First-principles data

Compound & Symmetry & Method & Atomic volume [A^3/atom] & experiment \\
\hline
GaAlSb2 & R3m & PET-OMat-S (machine-learned potential) & 30.1 & - \\
ordered ZnSe0.5Te0.5 & P-6m2 & DFT-PBE & 21.9 & - \\
Al2BiLuO6 & R3 & DFT-PBE & 10.9 & - \\
C15 Al2Ca & - & PET-MAD-S 1.6 (machine-learned potential) & 21.3 & volume = 21.49 Å³/atom (diffraction) \\